| crystal | symmetry | functional | volume [Å³/atom] | experimental value |
|---|---|---|---|---|
| TaVSi2As2 | P4mm | DFT-r2SCAN | 15 | - |
| trigonal TaNb₂Te₄S₂ | P3m1 | r²SCAN+rVV10 | 25 | - |
| monoclinic Ca₂Cu₂Ga | C2/c | DFT-r2SCAN | 20 | - |
| rhombohedral LaCeAl₂O₆ | R32 | r²SCAN+U | 11 | - |
| tetragonal Ag₂Au₂Sb | P4/mbm | DFT-r2SCAN | 20 | - |
| ZrTiPd4 | Cmcm | DFT-r2SCAN | 16 | - |
| UH2Te | Pmmn | DFT-r2SCAN | 15 | - |
| orthorhombic SrNi₂Ti₂O₇ | Fmm2 | r²SCAN+U | 11 | - |
| hexagonal YRh₂ | P6₃/mmc | DFT-r2SCAN | 18 | YRh2 (Fd-3m): volume 17.49 Å³/atom (diffraction) |
| trigonal NaLaNiH₆ | P3m1 | DFT-r2SCAN | 10 | - |
| orthorhombic La₆Sn₂Si | Amm2 | DFT-r2SCAN | 32 | - |
| monoclinic gallaborane | C2/c | r²SCAN+rVV10 | 10 | - |
| cubic Y₃Au₃Bi₄ | I4̄3d | r²SCAN+rVV10 | 25 | - |
| Na2BiNpSe4 | P2/m | r²SCAN+rVV10 | 27 | - |
| monoclinic RbPu₃F₁₀ | C2/m | r²SCAN+U | 16 | - |
| orthorhombic La₃Pt₂Al₉ | Immm | DFT-r2SCAN | 20 | - |
| cubic LaCr₃Ti₄O₁₂ | Im3̄ | r²SCAN+U | 11 | - |
| orthorhombic CrCo₂Ni₆ | Fmmm | DFT-r2SCAN | 11 | - |
| rhombohedral SrHfZr₂N₄ | R3m | DFT-r2SCAN | 13 | - |
| monoclinic C₁₄H₁₈CuIN₄S₂ | C2/c | r²SCAN+rVV10 | 10 | - |
| tetragonal La₂NiIr₃Sb₄ | P4̄m2 | DFT-r2SCAN | 22 | - |
| monoclinic KCeCl₅ | C2/c | r²SCAN+rVV10 | 30 | - |
| Cs2La2HfSe6 | C2/m | r²SCAN+rVV10 | 36 | - |
| hexagonal SrMg₆Zn₄ | P6̄m2 | DFT-r2SCAN | 21 | - |